1. tetragonal H4 Li4 V1 (I4/m): DFT-PBEsol (remark: not the ground state) volume per atom 9.2 Å³ per atom
2. orthorhombic Ga1 In1 S1 Te1 (Pmn21), +3% strain along the [100] axis, no transverse cell relaxation: HSE06@PBE calculated E_g (direct) 1.394 eV
3. rhombohedral O6 Sn2 Ti1 Zr1 (R3m): DFT-PBEsol hole effective mass m_h* harmonically averaged over directions 0.686 mₑ, relative energy E_rel (reference: P4/mmm structure) -118.9 meV/atom
4. L12 PtFe3: DFT-PBEsol near-Fermi-level density of states (DOS, window half-width ≈ 0.2 eV) 1.133 states/eV per atom, spin polarization near the Fermi level -57.41 %, maximum site-projected spin moment 2.693 Bohr magnetons [experimental value: ordered moment 2.7 μB (for Fe)]
5. cubic yttrium oxide fluoride (F-43m): SevenNet-l3i5 (machine-learned potential) relative energy E_rel (reference: P4/nmm structure) 64.58 meV/atom
6. orthorhombic Ge1 O4 Si1 (Fmmm), at 6 GPa: DFT-r2SCAN calculated bandgap 4.79 eV
7. boron nitride, freestanding sheet: WC calculated E_g (direct) 4.525 eV
8. Si4Ge3C (Pm): PET-OMAD-S (machine-learned potential) volume per atom 18.1 Å³ per atom
9. rock-salt magnesia: GLLB-SC calculated E_g (direct) 7.979 eV [experimental value: band gap 8.0 eV (rock-salt, approximate value)]
10. rhombohedral Bi1 O6 Pb2 Ta1 (R-3): vdW-DF-cx ΔH_f -2.00 eV atom⁻¹
11. alpha-cobalt sulphate, +1.2% (100) biaxial strain: DFT-r2SCAN volume per atom 11.2 Å³ per atom [experimental value: unstrained CoSO4 (Pnma): volume 11.45 Å³/atom (diffraction)]
12. tetragonal Pb1 Sb1 (P4/mmm): DFT-r2SCAN volume per atom 31.4 Å³ per atom
13. rhombohedral Ag1 Ni1 (R-3m): DFT-PBE near-Fermi-level density of states (DOS, window half-width ≈ 0.2 eV) 1.047 states/eV per atom, average electron speed at the Fermi level 3.096 10⁵ m/s, spin polarization near the Fermi level -52.23 %, maximum site-projected spin moment 0.319 Bohr magnetons
14. monoclinic Mo3 O12 W1 (Pm), +1.5% (001) biaxial strain: DFT-PBE hole effective mass m_h* harmonically averaged over directions 1.823 mₑ
15. tetragonal Hf2 O8 Ti1 Zr1 (I-42m), +2% strain applied along the [110] axis: DFT-r2SCAN cell length a 5.009 Å, c-axis lattice parameter 10.42 Å, mass density 7.936 g cm⁻³, average nearest-neighbour interatomic distance 1.970 Å, shortest Ti nearest-neighbour distance 1.843 Å, longest Ti bond length in the first coordination shell 1.882 Å
16. wurtzite CdSe (P63mc): DFT-HSE06 calculated E_g (direct) 1.310 eV [experimental value: band gap 1.75 eV (hexagonal)]